Computed values

Calculations on InGaAlP3 (space group P3m1) with PET-OMAD-S (machine-learned potential) yield a mean atomic volume of 21.9 A^3/atom.
With DFT (PBEsol), we obtain for TaTiRu2Rh2Co2 (space group Pmmm) (+2.4% biaxial strain in the (001) plane) an average DOS within approximately ±0.2 eV of the Fermi level of 1.042 states/eV per atom, an elastic strain energy of 17.27 meV/atom and a half-trace of the in-plane stress tensor (compression negative) of 8.925 GPa.
Experiment gives BeO (P63mc) a band gap of 10.6 eV. With GLLB-SC, we obtain for beta-beryllium oxide a calculated bandgap energy of 10.91 eV.
As measured, GaSe (P63/mmc) has a volume of 24.24 Å³/atom (diffraction). Calculations on gallium selenide (GaSe) (space group C2/m, monoclinic) with r²SCAN+D3(BJ) (remark: doubtful) yield a mean atomic volume of 25.1 A^3/atom.
With MACE-MPA-0+D3(BJ) (machine-learned potential), we obtain for Ba3Pb2O7 (space group I4/mmm, tetragonal) a bulk elastic modulus of 89 GPa.
With optB88-vdW, we obtain for La2YAl3O9 (space group Cmmm, orthorhombic) (+2.4% biaxial strain in the (001) plane, other dimensions held) a conduction-band effective mass of 0.54 m₀.
With WC, we obtain for a 2D slab of Ge2SbScSe5 (-2% biaxial strain in its plane) (remark: doubtful) an E_vac − E_VBM of 4.68 eV.
Calculations on Nb2WMoS8 (space group P3m1) (+1% biaxial strain in the (0001) plane) with PBE+D3(BJ) yield an elastic strain energy of 2.605 meV/atom and a half-trace of the in-plane stress tensor (compression negative) of 2.556 GPa.
Calculations on ordered HgS0.5Se0.25Te0.25 (space group P3m1, trigonal) with AM05 (remark: doubtful: it includes the strain energy of another functional's geometry) yield a formation energy of -0.14 eV atom⁻¹.
With DFT (PBEsol), we obtain for ordered Sn0.5Ge0.5Se (space group Pm, monoclinic) a bulk elastic modulus of 46 GPa.
Calculations on PtAu (space group Fd-3m) with rSCAN (remark: doubtful: it includes the strain energy of another functional's geometry) yield an energy relative to the R-3m ordering of 1.897 meV/atom.
Calculations on ordered PbS0.75Se0.25 (space group P2/c, monoclinic) with DFT (PBE) (remark: doubtful) yield a reciprocal of the direction-averaged inverse hole effective mass of 0.135 m₀.
Calculations on Ge2SiN4 (space group Cc, monoclinic) with MS2 (remark: doubtful: it includes the strain energy of another functional's geometry) yield a formation energy of -0.46 eV atom⁻¹.
Measurements on MgTe (P63mc) find a volume of 33.00 Å³/atom (diffraction). Calculations on NaCl-type magnesium telluride (started as P3121) with PBE+D3 yield a mean atomic volume of 25.9 A^3/atom.
Calculations on a sheet of AsSbI6 with DFT (r2SCAN) yield a conduction band minimum below the vacuum level of 4.01 eV.
With DFT (PBEsol), we obtain for SnGeSi (space group C2/m) (-0.5% biaxial strain in the (001) plane) a longest Si–X distance (X = first-shell neighbor) of 2.585 Å and an out-of-plane strain ε⊥ for the (001) orientation of 0.380 %.